Simulation summary

With r²SCAN, we obtain for FeCuN (space group P4/nmm) (remark: doubtful; without LO-TO splitting) a highest Γ-point phonon frequency of 537 cm^-1.
With PET-OMAD-S (machine-learned potential), we obtain for Cd3BeS3Te (space group R3m) (remark: without LO-TO splitting) a highest Γ-point phonon frequency of 465 cm^-1.
Calculations on CsRbCdBe2O4 (space group Cm) with GGA-PBEsol (remark: without LO-TO splitting) yield a highest Γ-point phonon frequency of 841 cm^-1.
Calculations on Rb₂PoBr₆ (space group I4/m) with LDA (remark: without LO-TO splitting) yield a highest Γ-point phonon frequency of 178 cm^-1.
Calculations on K₂HgSnSe₄ (space group I4̄2m) (+3% biaxial (001) strain at constant perpendicular cell length) with HSE (remark: without LO-TO splitting) yield a highest Γ-point phonon frequency of 241 cm^-1.
With GGA-PBEsol, we obtain for SrPt₃In₂ (space group P6/mmm) (remark: without LO-TO splitting) a highest Γ-point phonon frequency of 217 cm^-1.
Calculations on BaCuInSi₂ (space group I4̄m2) (using the BaCuAlSi₂ cell parameters) with HSE (remark: without LO-TO splitting) yield a highest Γ-point phonon frequency of 449 cm^-1.
With GGA-PBEsol, we obtain for SnGeSi (space group C2/m) (-2.4% biaxial strain in the (100) plane) (remark: without LO-TO splitting) a highest Γ-point phonon frequency of 456 cm^-1.
Calculations on SrPdPt₂O₆ (space group Cmmm) ((100) in-plane biaxial strain of +3%) with r²SCAN (remark: without LO-TO splitting) yield a highest Γ-point phonon frequency of 669 cm^-1.
With r²SCAN, we obtain for LaCuSi (space group P6₃/mmc) (remark: without LO-TO splitting) a highest Γ-point phonon frequency of 282 cm^-1.
With rVV10, we obtain for TlIn₃H₄Te₄ (space group P1) (remark: without LO-TO splitting) a highest Γ-point phonon frequency of 4226 cm^-1.
With GGA-PBEsol, we obtain for CaGe (space group Cmcm) ((001) in-plane biaxial strain of -3%) (remark: without LO-TO splitting) a highest Γ-point phonon frequency of 241 cm^-1.
With PET-MAD-S 1.6 (machine-learned potential), we obtain for In₂Al₂P₃As (space group P4̄m2) (remark: without LO-TO splitting) a highest Γ-point phonon frequency of 422 cm^-1.
In the lab, ZrO2 (P42/nmc) shows a highest zone-centre phonon of 648 cm⁻¹ (tetragonal, powder, Raman spectroscopy). With r²SCAN, we obtain for tetragonal zirconium oxide (remark: without LO-TO splitting) a highest Γ-point phonon frequency of 647 cm^-1.
Calculations on Co₃PdC (space group Pm3̄m) with MACE-MPA-0 (machine-learned potential) (remark: without LO-TO splitting) yield a highest Γ-point phonon frequency of 464 cm^-1.
Calculations on In₃AlAs₂Sb₂ (space group P3m1) (+2% axial strain in the [0001] direction) with PET-OMAD-S (machine-learned potential) (remark: without LO-TO splitting) yield a highest Γ-point phonon frequency of 324 cm^-1.
With HSE, we obtain for Rb2Cu2HfS4 (space group C222) (remark: without LO-TO splitting) a highest Γ-point phonon frequency of 390 cm^-1.
With SevenNet-0 (machine-learned potential), we obtain for LaYPt₂ (space group Amm2) (remark: without LO-TO splitting) a highest Γ-point phonon frequency of 122 cm^-1.
With GGA-PBEsol, we obtain for In₄GaAl₃P₈ (space group P4̄m2) (remark: without LO-TO splitting) a highest Γ-point phonon frequency of 436 cm^-1.
With GFN1-xTB (tight binding), we obtain for GaAl3P3N (space group Amm2) (remark: without LO-TO splitting) a highest Γ-point phonon frequency of 437 cm^-1.
With GGA-PBEsol, we obtain for Ta₂ZnGa₃ (space group R3̄m) (remark: without LO-TO splitting) a highest Γ-point phonon frequency of 347 cm^-1.
Calculations on CaF2-type PtGa₂ (+1% axial strain in the [001] direction) with HSE (remark: without LO-TO splitting) yield a highest Γ-point phonon frequency of 169 cm^-1.
Calculations on GaAs2 (space group Pa-3) with r²SCAN (remark: without LO-TO splitting) yield a highest Γ-point phonon frequency of 271 cm^-1.
With GGA-PBEsol, we obtain for PdPt₂As₂ (space group R3̄m) (using the PdPt₂Sb₂ cell parameters) (remark: without LO-TO splitting) a highest Γ-point phonon frequency of 186 cm^-1.
With GGA-PBEsol, we obtain for TiGe (space group Cmcm) (on the lattice of ZrGe) (remark: without LO-TO splitting) a highest Γ-point phonon frequency of 242 cm^-1.
With GGA-PBEsol, we obtain for CuGePSe (space group R3m) (using the CuGePS cell parameters) (remark: without LO-TO splitting) a highest Γ-point phonon frequency of 413 cm^-1.
Calculations on Sr₂CdAsSb (space group Cmc2₁) ((010) in-plane biaxial strain of +1%) with PET-OMat-S (machine-learned potential) (remark: without LO-TO splitting) yield a highest Γ-point phonon frequency of 154 cm^-1.
With r²SCAN, we obtain for Zr2CoSi2 (space group C2/m) (remark: without LO-TO splitting) a highest Γ-point phonon frequency of 421 cm^-1.
Calculations on ZrTeS₄ (space group P2/m) with r2SCAN+D3(BJ) (remark: without LO-TO splitting) yield a highest Γ-point phonon frequency of 318 cm^-1.
With HSE, we obtain for Mo₃Rh₂Ni (space group P6̄m2) (remark: without LO-TO splitting) a highest Γ-point phonon frequency of 248 cm^-1.
Calculations on Ti₄PdPt₃Ge₄ (space group P4̄3m) with r²SCAN (remark: without LO-TO splitting) yield a highest Γ-point phonon frequency of 291 cm^-1.
Calculations on Cd₂MnS₃ (space group P6₃mc) ((112̄0) in-plane biaxial strain of +3%) with GGA-PBEsol (remark: not the ground state; without LO-TO splitting) yield a highest Γ-point phonon frequency of 311 cm^-1.